formula  space group  system  functional  remark  electron affinity [eV]  measured
zinc-blende SiC(110) surface  -  H-terminated 9.2 Å slab  PBE0@PBE  -  2.47  -
quartz (SiO2)  P3_121, no. 152  (0001) surface, 5.5 Å thin film  PBE+D3  -  4.87  SiO2 (amorphous): electron affinity = 0.9 eV (300 K, approximate)
Hf2ZrSe2S3Te  -  nanosheet  DFT (LDA)  -  5.27  -
CuTe2I  P21/c  (110) surface, 8.0 Å film  DFT-HSE06  doubtful: the step to a band edge, which was taken from another method's bands, may not hold here  5.25  -
alpha-SnSe  Pnma, no. 62  nanosheet, 3L  HSE06@PBE  -  3.52  SnSe (orthorhombic (GeS-type, Pnma)): electron affinity = 4.03 eV ((100) face, photoemission plus optical absorption)
InGa2Al2As5(010) surface  Cm, no. 8  6.2 Å thin film  DFT-HSE06  -  4.59  -
MgZnSSe(11-20) surface  P3m1, no. 156  8.0 Å thin film  DFT-PBEsol  -  3.54  -
WMoS3Se  Pm  sheet, 2 layers  LAK  doubtful  4.65  -
ScGaN2(11-20) surface  P3m1, no. 156  5.1 Å thin film  DFT (LDA)  -  3.28  -
Mg3SSeTe(100) surface  Imm2, no. 44  10.7 Å thin film  DFT-r2SCAN  -  3.09  -
Gd2O3(0001) surface  R-3c, no. 167  7.5 Å thin film  DFT-PBEsol  -  1.31  Gd2O3 (Ia-3): electron affinity = 2.5 eV
Cu2O(111) surface  Pn-3m, no. 224  7.5 Å thin film  DFT-PBEsol  -  4.41  Cu2O (cuprite, Pn-3m): electron affinity = 3.3 eV (approximate)
InAl2As2Sb(100) surface  Imm2, no. 44  8.4 Å thin film  DFT-PBEsol  -  4.10  -
MgZn2O3(010) surface  Imm2, no. 44  14.5 Å thin film  DFT-PBEsol  -  4.63  -
neighborite (NaMgF3)  -  (001) surface, 10.7 Å thin film  r²SCAN+rVV10  -  1.60  -
InGa3AsPSb2  Cm  (010) surface, 10.5 Å film  DFT (LDA)  -  4.19  -
β-Ga2O3  C2/m  (100) surface, 6.0 Å film  DFT (LDA)  -  5.24  electron affinity = 4 eV (single crystal, (100) face, photoemission spectroscopy)
rhombohedral In2O3(0001) surface  -  12.3 Å thin film  DFT-PBE  -  5.02  In2O3 (Ia-3): electron affinity = 4.5 eV
Ge2SSe  Pmc2_1, no. 26  nanosheet, 1-layer-thick film  rev-vdW-DF2  -  3.48  -
Ga6PAs5  Cm  (010) surface, 12.1 Å film  PBE+D3(BJ)  -  3.94  -
GaAl3N3P(11-20) surface  P3m1, no. 156  6.6 Å thin film  DFT-r2SCAN  -  3.62  -
PbSe  Cmcm, no. 63  nanosheet, 4L  optB88-vdW  -  3.66  PbSe (Fm-3m): electron affinity = 4.2 eV
BiSbSTe2  R3m, no. 160  nanosheet, 1-layer-thick film  r²SCAN+D3(BJ)  doubtful  4.17  -
Si2GeN4(010) surface  P2_1/m, no. 11  4.4 Å thin film  DFT-PBE  -  5.10  -